Simulation summary

Crystal; Symmetry; Case; Method; Remark; Result; expt.
MoSTe; P-3m1, no. 164; (0001) biaxial strain, ε = -1.5%; PBE+D3(BJ); -; "energy difference ΔE with respect to the unstrained lattice 6.575 meV atom⁻¹; ⟨σ∥⟩ (tension positive) -3.353 GPa"; -
MgGeFe4O8; F-43m, no. 216; collinear AFM, moments changing sign from one (001) plane to the next; WC; doubtful: it includes the strain energy of another functional's geometry; energy difference E − E(FM start) 15.76 meV per Fe atom; -
Ge5SiN8; R-3m; +2% biaxial strain in the (10-10) plane, other dimensions held; HSE06@PBE; -; computed minimum direct band gap 3.037 eV; -
ordered Ca0.5Sr0.5TiO3; Pmm2, no. 25; (001) biaxial strain, ε = -1%; r2SCAN; -; mean atomic volume 11.8 Å3/atom; -
ordered GeZr0.5Ti0.5O3; I4mm, no. 107; -; HSE06; -; computed VBM–CBM gap 2.48 eV; -
TiZnI6; R-3, no. 148; -; PBEsol0; -; computed minimum direct band gap 1.889 eV; -
ordered In0.5Ga0.25Al0.25Sb; P-4m2, no. 115; uniaxial strain ∥ [001]: +3%, transverse dimensions constant; MACE-MPA-0 (machine-learned potential); -; "energy difference ΔE with respect to the unstrained lattice 5.651 meV atom⁻¹; tension-positive uniaxial stress 1.816 GPa"; -
ordered In0.25Ga0.75P; R3m, no. 160; (0001) biaxial strain, ε = +3%; PBEsol; -; min. optical phonon freq. at Γ (imag. as negative) 52.29 1/cm; -
LiAgF2; R-3m; -2% uniaxial strain along [1-100]; RPBE; -; computed VBM–CBM gap 1.94 eV; -
GaAl2P2As; P3m1, no. 156; +1% strain applied along the [11-20] axis; HSE06@PBE; -; computed minimum direct band gap 2.253 eV; -
NiCoSi4; C2/m, no. 12; (010) plane strained biaxially by -4.5%, remaining dimensions unchanged; PBE; -; "average distance from each atom to its closest neighbor 2.232 Å; minimum distance from Si to its nearest neighbors 2.214 Å; longest Si bond length in the first coordination shell 2.643 Å"; -
Ta2Pt3Se8; Pbam, no. 55; (001) biaxial strain, ε = -3%; PBEsol; -; mean atomic volume 21.2 Å3/atom; -
ZnMnPI; Cm, no. 8; -; PET-OMat-S (machine-learned potential); doubtful; "GH 11.05 GPa; Hill-averaged Young's modulus 29.56 GPa; νH 0.338; longitudinal sound velocity vl (polycrystalline) 3.250 km/s; shear sound speed (polycrystalline) 1.608 km/s; Debye temperature derived from elastic moduli 179.1 K"; -
ordered Sn0.5Si0.5O2; Cmmm, no. 65; under +1.8% shear between [100] and [001]; r2SCAN+D3(BJ); doubtful: it includes the strain energy of another functional's geometry; energy difference ΔE with respect to the unstrained lattice 2.010 meV atom⁻¹; -
LiI; P63mc; -1.5% biaxial strain in the (0001) plane; GLLB-SC; -; directional harmonic mean hole mass ⟨1/mh*⟩⁻¹ 1.008 m_0; -
VNbO5; Pm; +0.8% biaxial strain in the (001) plane; PBEsol; -; "directional harmonic mean hole mass ⟨1/mh*⟩⁻¹ 2.045 m_0; energy difference ΔE with respect to the unstrained lattice 1.050 meV atom⁻¹; ⟨σ∥⟩ (tension positive) 1.984 GPa"; -
Sn2MgGeO4; Cm, no. 8; -; PBEsol; -; computed minimum direct band gap 1.984 eV; -
LaY; P-6m2; at 8 GPa; r2SCAN; -; electronic DOS in a window of about ±0.2 eV centered on the Fermi energy 1.298 states/eV per atom; -
ordered Sn0.25Ge0.25Si0.5O2; Cmm2, no. 35; +2.4% strain applied along the [100] axis; rSCAN; -; computed minimum direct band gap 3.003 eV; -
Hg5CdSe6; Pm, no. 6; -; Stillinger-Weber (force field); -; "GH 20.61 GPa; Hill-averaged Young's modulus 54.60 GPa; νH 0.325; longitudinal sound velocity vl (polycrystalline) 3.184 km/s; shear sound speed (polycrystalline) 1.622 km/s; Debye temperature derived from elastic moduli 178.0 K"; -
Re3MoS4Te4; R3m, no. 160; (0001) biaxial strain, ε = +3%; LDA+SOC; -; electronic DOS in a window of about ±0.4 eV centered on the Fermi energy 0.268 states/eV per atom; -
4H diamond (C); P63/mmc; -; GW (G₀W₀@PBE); -; computed VBM–CBM gap 5.86 eV; C (phase not stated): band gap 5.2 eV
Al5Cu; P-3m1, no. 164; -4.5% strain applied along the [0001] axis; PBEsol; -; average strain perpendicular to the loading direction 2.355 %; -
SnPS3; C2/m, no. 12; -; rev-vdW-DF2; -; mean atomic volume 25.1 Å3/atom; SnPS3 (P21/c): volume 22.66 Å³/atom (diffraction)